Calculated properties

LDA run on GeSiO4 (C2), biaxial ε∥ = +1.5%, (001) plane finished: computed band gap = 3.73 eV
r²SCAN run on BiNb2SbS4 (P-3m1), +1% biaxial strain in the (0001) plane finished: volume = 22.0 Å³ per atom
optB86b-vdW run on Ta2CN (P3m1), biaxial ε∥ = -2%, (0001) plane finished: density of states within about 0.2 eV of the Fermi level = 0.554 states/eV per atom, mean Fermi velocity = 3.671 10⁵ m/s
r²SCAN run on Sn3TiS4Se4 (Cm), under uniaxial strain of +3% in the [100] direction finished: volume = 25.1 Å³ per atom
rev-vdW-DF2 run on boron nitride (Fmm2), under uniaxial strain of -3% in the [001] direction (remark: without LO-TO splitting) finished: highest zone-center phonon = 1425 cm⁻¹; vs observed: unstrained BN (hexagonal, AA' stacking, P63/mmc): highest zone-centre phonon 1366 cm⁻¹ (Raman spectroscopy)
r2SCAN+rVV10 run on AlTlCu (Fmmm) finished: density of states within about 0.2 eV of the Fermi level = 0.359 states/eV per atom
PBE run on Ge3Si (P3m1) (remark: doubtful: so small a gap may close between the k-points) finished: computed band gap = 0.02 eV
PET-OMat-S (machine-learned potential) run on Ni3HfSi3Ge (Pm) finished: shear modulus (Hill average) = 48.69 GPa, Young's modulus (Hill average) = 130.9 GPa
PBEsol run on HfZrSe4 (R-3m), -0.5% biaxial strain in the (0001) plane finished: strain normal to the (0001) plane = 0.372 %
PET-MAD-S 1.6 (machine-learned potential) run on HgCd4Te5 (R3m) finished: shear modulus (Hill average) = 8.79 GPa, Young's modulus (Hill average) = 24.46 GPa, elastic constant C11 = 53.40 GPa, elastic constant C12 = 31.10 GPa, elastic constant C13 = 27.04 GPa, elastic constant C33 = 58.49 GPa
r²SCAN run on TiZr3O8 (Amm2) (remark: doubtful) finished: hole mass (harmonic mean over directions) = 1.736 m_e
PBE+D3(BJ) run on ReMoS2Se2 (P-6m2), under uniaxial strain of -0.75% in the [11-20] direction finished: density of states within about 0.2 eV of the Fermi level = 0.367 states/eV per atom, energy relative to the unstrained cell = 0.586 meV/atom, uniaxial stress, positive in tension = -1.382 GPa
PBE run on ZrTaN2 (P3m1), pressurized to 3 GPa finished: change in volume = -1.544 %
PBE run on ErNiGe2 (Immm) finished: volume = 17.5 Å³ per atom; vs observed: volume 17.06 Å³/atom (293 K, diffraction)
AM05 run on VMnP2 (P-3m1) finished: magnetic moment = 0.29 μB per atom
r²SCAN run on 8H-zinc sulfide (P63mc), biaxial ε∥ = +0.8%, (0001) plane finished: strain normal to the (0001) plane = -0.453 %
PBE+D3(BJ) run on alpha-cuprous aluminum tetrachloride, under uniaxial strain of -0.5% in the [001] direction finished: energy relative to the unstrained cell = 0.047 meV/atom, uniaxial stress, positive in tension = -0.074 GPa
PBEsol run on BaBrI, sheet (remark: doubtful) finished: electron affinity = 2.72 eV
PBEsol run on ZnCd4Mg2Se7 (R3m), under uniaxial strain of +3% in the [0001] direction finished: mean transverse strain = -0.892 %
rSCAN run on NaCl-type thallium iodide finished: volume = 43.6 Å³ per atom; vs observed: TlI (Pm-3m): volume 36.99 Å³/atom (diffraction)
HSE06@PBE run on Sb2SeTe2, two-dimensional crystal, biaxial in-plane strain ε = +2.25% (remark: doubtful) finished: ionization energy = 5.78 eV
PBEsol run on ZnMnO2 (P3m1), under biaxial strain of +3% in the (0001) plane, other dimensions fixed finished: magnetic moment = 1.24 μB per atom
PET-MAD-S 1.6 (machine-learned potential) run on NiPtHf2Ge2 (P-4m2), biaxial ε∥ = -1%, (001) plane finished: energy relative to the unstrained cell = 2.307 meV/atom, mean in-plane stress, positive in tension = -2.085 GPa
PBE run on lanthanum ferrite (R-3c), pressurized to 4 GPa finished: magnetic moment = 0.55 μB per atom; vs observed: LaFeO3 (orthorhombic perovskite, Pnma) at ambient pressure: saturation moment per atom 0.0088 μB (single crystal, in a saturating field, weak ferromagnetic moment of canted antiferromagnet)